macedonite (PbTiO3), substitutional Hf impurity at the Pb site, 1 in 8 by RS-DDH => calculated largest eigenvalue gap in the neighborhood of the Fermi level 3.084 eV
hexagonal LiO by HSE06 hybrid DFT => calculated largest eigenvalue gap in the neighborhood of the Fermi level 4.439 eV, calculated HOMO-LUMO energy gap ΔEHL 4.439 eV [experiment: optical gap 3.0 eV (powder, 295 K, UV/Vis diffuse reflectance)]
LiNbO3-type ZnGeO3 (R3c), substitutional S impurity at the O site, 1 in 24 by DFT-LDA => calculated largest eigenvalue gap in the neighborhood of the Fermi level 1.067 eV, calculated HOMO-LUMO energy gap ΔEHL 1.067 eV
trigonal LaNiO6At (P312), substitutional Zr impurity at the La site, 1 in 6 by HSE06 hybrid DFT => calculated largest eigenvalue gap in the neighborhood of the Fermi level 0.719 eV, calculated HOMO-LUMO energy gap ΔEHL 0.000 eV, cell spin magnetic moment 1 Bohr magnetons, largest on-site spin moment 0.329 Bohr magnetons
cubic ZnN2O6 (Pa-3), neutral missing O atom, 36-atom cell by r2SCAN meta-GGA => calculated largest eigenvalue gap in the neighborhood of the Fermi level 3.233 eV, calculated HOMO-LUMO energy gap ΔEHL 3.233 eV
monoclinic GaAl5P4As2 (Cm) by B3LYP => calculated largest eigenvalue gap in the neighborhood of the Fermi level 2.954 eV, calculated HOMO-LUMO energy gap ΔEHL 2.954 eV
rhombohedral InAl3P2Sb2 (R3m), substitutional Bi impurity at the Sb site (next to 4 Al), 1 in 8 by r²SCAN+D3(BJ) => calculated largest eigenvalue gap in the neighborhood of the Fermi level 0.827 eV, calculated HOMO-LUMO energy gap ΔEHL 0.827 eV
hexagonal LuNbN2 (P63/mmc) by HSE06 hybrid DFT => calculated largest eigenvalue gap in the neighborhood of the Fermi level 0.673 eV, calculated HOMO-LUMO energy gap ΔEHL 0.673 eV
Ga5Al2As5Sb2 (P1) by DFT (PBEsol) => calculated largest eigenvalue gap in the neighborhood of the Fermi level 0.490 eV, calculated HOMO-LUMO energy gap ΔEHL 0.490 eV
monoclinic SnGeTe2 (Cm), substitutional Sb impurity at the Sn site (site 3 of 4), 1 in 12 by HSE06 hybrid DFT => calculated largest eigenvalue gap in the neighborhood of the Fermi level 0.491 eV, calculated HOMO-LUMO energy gap ΔEHL 0.000 eV
tetragonal Bi3O4Br (P4/mmm), neutral missing Br atom, 32-atom cell by DFT (PBEsol) => calculated largest eigenvalue gap in the neighborhood of the Fermi level 0.589 eV, calculated HOMO-LUMO energy gap ΔEHL 0.000 eV
CuGaSiO4 (I212121), Ge substituting for Si, 1 in 4 by sX-LDA => calculated largest eigenvalue gap in the neighborhood of the Fermi level 2.537 eV, calculated HOMO-LUMO energy gap ΔEHL 2.537 eV
FrRb4H5 (Immm), Cl substituting for H (site 1 of 3), 1 in 15 by HSE06 hybrid DFT => calculated largest eigenvalue gap in the neighborhood of the Fermi level 3.794 eV, calculated HOMO-LUMO energy gap ΔEHL 3.794 eV
B3Si (Imma), Mn substituting for Si (site 1 of 2), 1 in 16 by HSE06 hybrid DFT => calculated largest eigenvalue gap in the neighborhood of the Fermi level 1.218 eV, calculated HOMO-LUMO energy gap ΔEHL 1.218 eV, cell spin magnetic moment 3 Bohr magnetons, largest on-site spin moment 3.570 Bohr magnetons [experiment: undoped B3Si (Imma): band gap 2.0 eV (diffuse reflectance)]
Ga7AlAs8 (Fmm2), Ti substituting for Ga (site 1 of 3), 1 in 21 by HSE06 hybrid DFT => calculated largest eigenvalue gap in the neighborhood of the Fermi level 1.559 eV, calculated HOMO-LUMO energy gap ΔEHL 1.559 eV, cell spin magnetic moment 1 Bohr magnetons, largest on-site spin moment 0.867 Bohr magnetons
orthorhombic In7NP6 (Imm2), neutral missing P atom (site 2 of 3), 28-atom cell by HSE06 hybrid DFT => calculated largest eigenvalue gap in the neighborhood of the Fermi level 0.287 eV, calculated HOMO-LUMO energy gap ΔEHL 0.000 eV